First-principles data

half-Heusler LiMgSb (space group F-43m) | r²SCAN | hole mass in the heaviest direction 0.41 mₑ | holes' distance to the next band at their edge 0.50 eV | electrons' least distance to the next band, among the states near their edge 1.14 eV | holes' least distance to the next band, among the states near their edge 0.00 eV | distance from the electrons' edge to the other spin's 0.00 eV | distance from the holes' edge to the other spin's 0.00 eV
C15 TiCo2 (space group Fd-3m) | r²SCAN | energy of formation -0.22 eV per atom
Bi2ZnPdO6 (space group P21/c) | r²SCAN | net moment 0.00 μB per atom
OsSe<sub>2</sub> (space group Pnnm) | r²SCAN+rVV10 | energy of formation -0.27 eV per atom [measured: OsSe2 (Pa-3): formation enthalpy -136 kJ/mol, or -0.4698 eV/atom (powder, 298 K, torsion effusion decomposition pressures)]
La<sub>2</sub>Al (space group I4/mcm) | r²SCAN | volume 29.9 Å³ per atom
LaSbN<sub>2</sub> (space group C2/c) | r²SCAN+rVV10 | density 7.06 g/cm³ | cohesive energy 4.87 eV/atom
BaZn<sub>2</sub>V<sub>2</sub>O<sub>8</sub> (space group P-3) | r²SCAN | volume 16.7 Å³ per atom
BiIO<sub>4</sub> (space group C222<sub>1</sub>) | HSE | calculated band gap 3.72 eV [measured: BiIO4 (orthorhombic, Pca21): optical gap 3.13 eV (powder, indirect, Tauc plot, UV-vis diffuse reflectance)]
BiHg<sub>2</sub>F<sub>5</sub> (space group Pmc2<sub>1</sub>) | r²SCAN, of the electrons alone, at long wavelengths | refractive index 1.865 | birefringence 0.331
Sr(BrO<sub>3</sub>)<sub>2</sub>·H<sub>2</sub>O (space group C2/c) | r²SCAN | energy of formation -0.81 eV per atom [measured: formation enthalpy -1014 kJ/mol for Sr(BrO3)2(H2O), or -0.8758 eV/atom (monoclinic)]
CsGeI3 (space group R3m) | r²SCAN | density 4.36 g/cm³ | energy above competing phases -16 meV/atom | cohesive energy 2.59 eV/atom
CdI2-type SiS<sub>2</sub> | DD-RSH-CAM | calculated excess of the least direct gap over the band gap by DD-RSH-CAM 0.65 eV